DFT results

Ga₂MnNi₃ in P-3m1, (0001)-plane biaxial strain: +0.75% by DFT-r2SCAN -> lattice parameter along the a axis 4.099 Å, c 5.007 Å, theoretical density 8.443 g/cm³, average nearest-neighbor distance 2.461 Å, minimum first-shell distance around Ni 2.440 Å, longest Ni–neighbour distance in the first coordination sphere 3.051 Å
As₂Ga₃N in I-4m2 by DFT-r2SCAN -> lattice parameter along the a axis 3.754 Å, c 15.68 Å, theoretical density 5.607 g/cm³, average nearest-neighbor distance 2.247 Å, minimum first-shell distance around Ga 2.106 Å
AgBPt₂ in P-3m1 by DFT-PBEsol -> lattice parameter along the a axis 3.194 Å, c 6.394 Å, theoretical density 14.96 g/cm³, average nearest-neighbor distance 2.307 Å
Ga₅P₃Sb₂ in R3m, (11-20)-plane biaxial strain: +1% by DFT-r2SCAN -> lattice parameter along the a axis 4.075 Å, c 50.19 Å, theoretical density 4.766 g/cm³, average nearest-neighbor distance 2.441 Å, minimum first-shell distance around P 2.363 Å, longest P–neighbour distance in the first coordination sphere 2.468 Å
monoclinic Ag₂CO₃, (010)-plane biaxial strain: -1.5% by DFT-r2SCAN -> lattice parameter along the a axis 3.133 Å, b-axis lattice constant 9.772 Å, c 4.829 Å, theoretical density 6.207 g/cm³, average nearest-neighbor distance 1.596 Å, minimum first-shell distance around O 1.283 Å [expt.: Ag2CO3 (P21/m): a = 4.852, b = 9.549, c = 3.254 Å (295 K, synchrotron X-ray powder diffraction, on the paper's own axes); unstrained Ag2CO3 (monoclinic, P21/m): density = 6.077 g/cm³ (293 K)]
Ag₂O₃ in Fdd2 by DFT-r2SCAN -> lattice parameter along the a axis 10.51 Å, b-axis lattice constant 12.92 Å, c 3.681 Å, theoretical density 7.012 g/cm³, average nearest-neighbor distance 1.984 Å [expt.: a = 10.49, b = 12.869, c = 3.664 Å (diffraction, on the paper's own axes), density = 7.084 g/cm³]
FH₄K₅ in R-3m by DFT-r2SCAN -> lattice parameter along the a axis 3.941 Å, c 48.26 Å, theoretical density 1.677 g/cm³, average nearest-neighbor distance 2.777 Å
F in C2/m, at 3 GPa by r2SCAN+D3(BJ) (remark: doubtful) -> lattice parameter along the a axis 4.894 Å, b-axis lattice constant 2.861 Å, c 3.668 Å, theoretical density 2.712 g/cm³, average nearest-neighbor distance 1.397 Å, minimum first-shell distance around F 1.397 Å [expt.: F2 (solid) at ambient pressure: density = 1.9 g/cm³]
AlGaPSb in P3m1 by DFT-r2SCAN -> lattice parameter along the a axis 4.086 Å, c 6.766 Å, theoretical density 4.235 g/cm³, average nearest-neighbor distance 2.446 Å
CuIr₂Rh₂ in Cm, under 20 GPa by DFT-r2SCAN -> lattice parameter along the a axis 8.291 Å, b-axis lattice constant 3.710 Å, c 5.864 Å, theoretical density 17.02 g/cm³, average nearest-neighbor distance 2.604 Å, minimum first-shell distance around Cu 2.602 Å
O₂RaSr in R-3m by DFT-r2SCAN -> lattice parameter along the a axis 3.834 Å, c 19.02 Å, theoretical density 7.112 g/cm³, average nearest-neighbor distance 2.683 Å, mean separation ⟨d⟩ between oxygen and its 6 closest neighbors 2.725 Å
Ge₂Sn₂Sr in P-3m1 by DFT-r2SCAN -> lattice parameter along the a axis 4.824 Å, c 6.972 Å, theoretical density 5.557 g/cm³, average nearest-neighbor distance 2.840 Å
MnPt5 in P2/m by DFT-r2SCAN -> lattice parameter along the a axis 3.893 Å, b-axis lattice constant 3.907 Å, c 6.268 Å, theoretical density 18.88 g/cm³, average nearest-neighbor distance 2.739 Å, mean separation ⟨d⟩ between manganese and its 12 closest neighbors 2.760 Å
ScIn3S6 in R3 by DFT-r2SCAN -> lattice parameter along the a axis 6.570 Å, c 17.69 Å, theoretical density 4.382 g/cm³, average nearest-neighbor distance 2.562 Å
InSbGeTe4 in R3m by r2SCAN+rVV10 -> lattice parameter along the a axis 4.252 Å, c 40.67 Å, theoretical density 6.411 g/cm³, average nearest-neighbor distance 2.944 Å [expt.: InSbGeTe4 (trigonal): density = 6.4722 g/cm³ (X-ray density from lattice parameters)]
Ca₂O₆SrTe in R-3 by DFT-r2SCAN -> lattice parameter along the a axis 5.923 Å, c 14.11 Å, theoretical density 4.549 g/cm³, average nearest-neighbor distance 2.064 Å